Computed values

Within MACE-MPA-0 (machine-learned potential), indium gallium antimonide (In$_{3}$GaSb$_{4}$) (space group P$\bar{4}$3m, no. 215) is found to have an E$_{f}$ of -0.13 eV atom⁻¹.
Within SevenNet-l3i5+D3(BJ) (machine-learned potential), yttrium scandium indium nitride (YSc$_{5}$In$_{2}$N$_{8}$) (space group R3m, no. 160) is found to have a cell volume per atom of 12.0 Å³/atom.
Within revPBE, strontium hafnium phosphide (SrHfP$_{2}$) (space group R$\bar{3}$m, no. 166) (P = 2 GPa) is found to have an average DOS within approximately ±0.2 eV of the Fermi level of 0.136 states/eV per atom.
1T-hafnium diselenide (space group P$\bar{3}$m1, no. 164) (-1.6% [11$\bar{2}$0] uniaxial strain) was studied in LDA, where its calculated band gap equals 0.00 eV. Measurements on unstrained HfSe2 (P-3m1) find a band gap of 1.1 eV.
Within PBEsol, wurtzite gallium nitride ((0001)-plane biaxial strain: +1.5%) (remark: without LO-TO splitting) is found to have an ω$_{max}$(Γ) of 665 cm^-1. In experiments on unstrained GaN (P63mc), the highest zone-centre phonon is 692 cm⁻¹ (300 K, inelastic x-ray scattering).
PtTa$_{4}$C$_{4}$Sn (space group P3m1, no. 156) was studied in LAK, where its average DOS within approximately ±0.2 eV of the Fermi level equals 0.537 states/eV per atom.
Within PBE, scandium indium nitride (ScInN$_{2}$) (space group P4/nmm, no. 129) is found to have an effective mass of electrons of 0.32 m₀.
intermetallic CrAl$_{5}$ (space group P6$_{3}$22, no. 182) ((0001)-plane biaxial strain: -1.5%) was studied in PBE, where its cell volume per atom equals 14.4 Å³/atom.
intermetallic FePtNi$_{6}$ (space group P4/mmm, no. 123) was studied in rSCAN, where its magnetic moment per atom equals 0.94 μB per atom.
Within PBEsol, InGaN2 (space group Cm) (-4.5% uniaxial strain along [001], other dimensions held) is found to have a harmonic mean of the directional hole effective masses of 0.229 m₀, an elastic strain energy of 23.53 meV atom⁻¹ and a uniaxial normal stress (compression negative) of -12.51 GPa.
intermetallic V$_{2}$Ir$_{3}$Cu$_{3}$ (space group P$\bar{4}$m2, no. 115) (P = 5 GPa) was studied in PBEsol, where its magnetic moment per atom equals 0.16 μB per atom.
lead cobalt tantalum oxide (PbCoTaO$_{5}$) (space group C2/c, no. 15) was studied in PBE+U, where its a equals 6.924 Å, its lattice parameter b equals 9.474 Å, its c equals 7.592 Å and its β angle of the conventional unit cell equals 113.5 deg.